Calculated properties

We ran rSCAN on GeSe (Pnma, #62) (keeping the GeS lattice) (remark: doubtful: the gap is so narrow that the bands may be inverted) and found that its hole effective mass (harmonic mean over directions) is 0.227 m₀.

When SnSi$_{4}$C$_{5}$ (R3m, #160) (-1.5% strain applied along the [11-20] axis) is calculated with PBEsol, the volume is 11.3 Å3/atom.

We ran PET-OMat-S (machine-learned potential) on GdSn$_{3}$ (P4/mmm, #123) and found that its volume is 26.6 Å3/atom. When GdSn3 (Pm-3m) is measured, the volume is 25.46 Å³/atom (diffraction).

When EuGeSb$_{2}$ (P3m1, #156) is calculated with PBEsol, the magnetization M is 1.92 μB/atom.

We ran PBE on YSc$_{4}$N$_{5}$ (Immm, #71) and found that its volume is 12.2 Å3/atom.

When rocksalt ZrN ([001] axis strained by +1.5%, remaining dimensions unchanged) is calculated with MACE-MPA-0 (machine-learned potential) (remark: without LO-TO splitting), the top zone-centre optical mode is 407 cm-1.

We ran PBE+U on half-Heusler TaFeSb and found that its volume is 17.3 Å3/atom.

When Ta$_{2}$VN$_{3}$ (P-62m, #189) is calculated with LDA (remark: doubtful: it includes the strain energy of another functional's geometry), the heat of formation is -1.58 eV/atom.

When Hf2ZrTiN4 (P2/m) (-1% biaxial strain in the (001) plane) is calculated with PBEsol, the calculated band gap E$_{g}$ is 0.00 eV.

When Ba$_{2}$SnPbO$_{6}$ (P4/mmm, #123) (at 10 gigapascals) is calculated with PBEsol, the volume is 14.0 Å3/atom.

We ran PBEsol on 3R-CuAlO$_{2}$ (biaxial ε$_{∥}$ = -1.6%, (0001) plane) and found that its lattice parameter a is 2.805 angstrom, its c is 17.01 angstrom, its theoretical density is 5.264 g/cm3, its mean nearest-neighbor separation is 1.866 angstrom, its min. Al–1NN distance is 1.892 angstrom and its longest Al–neighbour distance in the first coordination sphere is 1.892 angstrom. Experiment gives unstrained CuAlO2 (R-3m) a = 2.856, c = 16.94 Å (295 K, powder X-ray diffraction). Experiment gives unstrained CuAlO2 (rhombohedral, R-3m) a density of 5.104 g/cm³ (X-ray).

We ran PBEsol on SnGe$_{4}$SeTe$_{4}$ (R3m, #160) (-0.75% strain applied along the [0001] axis) and found that its volume is 26.2 Å3/atom.